Calculated properties

| Crystal | Space group | Case | lab value | Theory | Remark | Volume [Å3/atom] |
|---|---|---|---|---|---|---|
| Cd2BrCl5 | C2 | - | - | DFT-PBEsol | - | 33.4 |
| Pb2SnS2Te | P-3m1 | -1.2% [0001] uniaxial strain | - | WC | - | 27.1 |
| HfMoSn2S8 | C2/m | -0.75% (010) biaxial strain | - | DFT-PBEsol | - | 22.1 |
| SnO2 | P1 | - | SnO2 (P42/mnm): volume 11.97 Å³/atom (diffraction) | PET-OMat-S (machine-learned potential) | - | 27.6 |
| 2H-AgAlO2 | - | +2% [0001] uniaxial strain | unstrained AgAlO2 (P63/mmc): volume 11.09 Å³/atom (diffraction) | DFT (LDA) | - | 10.8 |
| SiSSe | Cmmm | - | - | r2SCAN+D3(BJ) | - | 24.8 |
| NaErPoTe | R-3m | - | - | DFT-PBEsol | not the ground state | 31.7 |
| YCu2Al3 | P6/mmm | - | - | DFT (LDA) | - | 15.7 |
| tetragonal Cu2HgI4 | - | - | volume 32.45 Å³/atom (diffraction) | DFT-HSE06 | - | 34.4 |
| Rb2MnI4 | I4/mmm | -2.25% (001) biaxial strain | - | DFT-PBEsol | - | 39.7 |
| ceria (CeO2) | Fm-3m | - | volume 13.18 Å³/atom (298 K, diffraction) | PBEsol+D4 | - | 13.0 |
| BeS | P4_2/mnm | - | - | SevenNet-l3i5 (machine-learned potential) | - | 15.1 |